Experiment gives Al2O3 (amorphous) an electron affinity of 3 eV. the (1 0 0) theta-Al₂O₃ surface (5.8 Å thick film) was studied in DFT-PBE, where its electron affinity equals 2.84 eV.
Within DFT-PBE, the (1 0 0) tetragonal LaSbTe surface (space group P4/nmm) (6.5 Å thick film) (remark: doubtful) is found to have a density of states within about 0.2 eV of the Fermi level of 0.770 states/eV per atom.
Within DFT-PBE, hexagonal Ru₅Pt (space group P6̄m2) (+1.5% biaxial strain in the (0001) plane) is found to have a density of states within about 0.4 eV of the Fermi level of 0.983 states/eV per atom.
Within DFT-PBE, a (100) slab of VO₂ (ca. 9 Å thick, outermost oxygen exchanged for selenium) is found to have a mean distance to the nearest neighbour of 1.948 Å, a height between the outermost atoms of 10.39 Å and a distance from a replaced site to the nearest atom of the rest of the film of 2.443 Å.
Within DFT-PBE, the (1 1 1) face-centered cubic Ni surface (8.0 Å thick film) is found to have a magnetic moment of 0.67 μB/atom.
The neutral niobium vacancy in hexagonal TaNbC₂ (space group P6̄m2) (32 atoms/cell) was studied in DFT-PBEsol, where its mean outward shift of the defect site's first shell of neighbours equals 0.035 Å and its largest shift of a host atom equals 0.100 Å.
the (0 0 1) NaCl-type CdSe surface (17.2 Å thick film) was studied in PBEsol+D3(BJ) (remark: doubtful), where its density of states within about 0.2 eV of the Fermi level equals 0.216 states/eV per atom.
Within DFT-PBEsol, the neutral cadmium vacancy in defect chalcopyrite CdGa₂Te₄ (35 atoms/cell) is found to have a mean outward shift of the defect site's first shell of neighbours of -0.384 Å and a largest shift of a host atom of 0.417 Å.
Within SevenNet-l3i5+D3(BJ) (machine-learned potential), AsSbSTe2 (space group C2/m) is found to have a bulk modulus of 35 GPa.
CdGePAs (space group R3m) was studied in DFT-PBEsol, where its lattice constant a equals 4.102 Å, its lattice constant c equals 19.93 Å, its density equals 4.991 g/cm³, its mean distance to the nearest neighbour equals 2.390 Å and its shortest distance between two atoms equals 2.262 Å.
Within PET-MAD-S 1.6+D3(BJ) (machine-learned potential), a nanosheet of orthorhombic Sb₂Se₃ (space group Pnma) (2 monolayers) is found to have a cleavage energy of 0.43 J/m2.
Within PBE+D3, the (112̄0) rhombohedral InAlO₃ surface (space group R3c) (10.4 Å thick film) is found to have an ionization potential of 6.75 eV.
Within DFT-PBE, ZnSiN2 (space group R3m) is found to have an elastic constant C13 of 80.70 GPa, an elastic constant C33 of 341.0 GPa and an elastic constant C44 of 75.40 GPa.
trigonal W₂SSe₃ (space group P3m1) was studied in hybrid DFT (HSE06), where its calculated widest gap near the Fermi level equals 1.441 eV and its calculated gap between filled and empty levels equals 1.441 eV.
The neutral nitrogen vacancy (next to 6 Ti) in monoclinic ZrTi₅N₆ (space group C2/m) (vs. pure elements, 24 atoms/cell) was studied in DFT-PBE, where its formation energy equals 2.47 eV.
Within DFT-PBE, the (0 1 0) monoclinic In₃Ga₂P₃As₂ surface (space group Cm) (8.3 Å thick film) is found to have an electron affinity of 3.93 eV.
tetragonal Ba₂SnPbO₆ (space group P4/mmm) was studied in DFT-PBEsol, where its volume equals 14.9 Å³/atom.
the (1 0 0) monoclinic Ru₅Rh₂ surface (space group C2/m) (4.4 Å thick film) was studied in DFT (r2SCAN), where its density of states within about 0.2 eV of the Fermi level equals 1.480 states/eV per atom.
Within DFT-PBE, the (100) surface of Te5Se (space group P2) (5.8 Å film) is found to have a mean distance to the nearest neighbour of 2.770 Å, a distance between the film's outermost nuclei of 3.342 Å and a shortest distance between two atoms of 2.647 Å.
the (101̄0) V₂AlC MAX phase surface (space group P6₃/mmc) (5.0 Å thick film) was studied in MACE-MPA-0 (machine-learned potential), where its surface energy equals 2.90 J/m2.
Within DFT (LDA), orthorhombic Pd₂Pt₄Ge₃ (space group Amm2) is found to have a formation energy of -0.45 eV/atom.
Within RPBE, hexagonal NbCu (space group P6₃/mmc) (remark: doubtful: it includes the strain energy of another functional's geometry) is found to have a formation energy of 0.63 eV/atom.
Measurements on the (110) surface of AlSb (F-43m) find an electron affinity of 3.65 eV (single crystal, (110) face, photoelectric threshold minus gap). the (1 1 0) cubic AlSb surface (4.4 Å thick film) was studied in DFT-PBE, where its electron affinity equals 3.74 eV.
the (112̄0) rhombohedral ZrRuN₂ surface (space group R3̄m) (5.0 Å thick film) was studied in DFT-PBE, where its mean distance to the nearest neighbour equals 2.134 Å, its distance between the film's outermost nuclei equals 3.204 Å and its shortest distance between two atoms equals 2.102 Å.
Within DFT-PBEsol, the (112̄0) trigonal InGaAsSb surface (space group P3m1) (4.3 Å thick film) is found to have an ionization potential of 5.24 eV.
Within hybrid DFT (HSE06), nitrogen on the sulfur site (next to 6 Ge) in a sheet of Sc₂Ge₂S₅ (x_N = 20%) (remark: doubtful) is found to have a net spin moment of the cell of 0.500 μB and a largest spin moment on one atom of 0.138 μB.
Within DFT (LDA), the (0 1 0) monoclinic SnGe₄STe₄ surface (space group Cm) (8.4 Å thick film) is found to have a calculated smallest direct gap of 0.829 eV.
Experiment gives SnSe (alpha phase, Pnma) a band gap of 1.4 eV (few layers, film, 6 layers, 4.2 K, scanning tunneling spectroscopy). A nanosheet of orthorhombic SnSe (space group Pnma) (3 monolayers) was studied in rev-vdW-DF2, where its calculated band gap equals 0.77 eV.
the (0 0 1) monoclinic RuCoSi₂ surface (space group P2₁) (13.7 Å thick film) was studied in PET-OMat-S (machine-learned potential), where its surface energy equals 1.93 J/m2.
Within DFT-PBE, trigonal Ga₆AsN₅ (space group P31m) is found to have a calculated widest gap near the Fermi level of 0.824 eV and a calculated gap between filled and empty levels of 0.824 eV.
Within BLYP, the neutral oxygen vacancy (site 1 of 4) in monoclinic Bi₂ZrWO₈ (space group C2) (vs. pure elements, 24 atoms/cell) (remark: doubtful: it includes the strain energy of another functional's geometry) is found to have a formation energy of 4.31 eV.
The neutral oxygen vacancy (site 2 of 3) in thortveitite-type In₂Si₂O₇ (vs. pure elements, 33 atoms/cell) was studied in DFT (LDA) (remark: doubtful: it includes the strain energy of another functional's geometry), where its formation energy equals 5.88 eV.